Computed values

| Formula | Space group | Functional | Result | expt. |
|---|---|---|---|---|
| MgAu2Al | P4/mmm | r2SCAN | elastic constant (C11) 183 GPa; elastic constant (C12) 62.0 GPa; elastic constant (C13) 106 GPa; elastic constant (C33) 132 GPa; elastic constant (C44) 54.1 GPa; elastic constant (C66) 14.8 GPa | - |
| As2AuSn3 | Immm, No. 71 | r2SCAN | states at Fermi level with spin-orbit coupling 0.42 per eV per atom | - |
| LaZn3P3 | Pnma | HSE06 | calculated least direct gap 0.73 eV; calculated band gap with spin-orbit coupling 0.54 eV | LaZn3P3 (hexagonal ScAl3C3-type, P63/mmc): band gap 0.4 eV (powder, UV-Vis diffuse reflectance) |
| Pd3Cu4Ag | I4/mmm | r2SCAN | permittivity at 633 nm (ε1) -9.8; permittivity at 633 nm (ε2) 17 | - |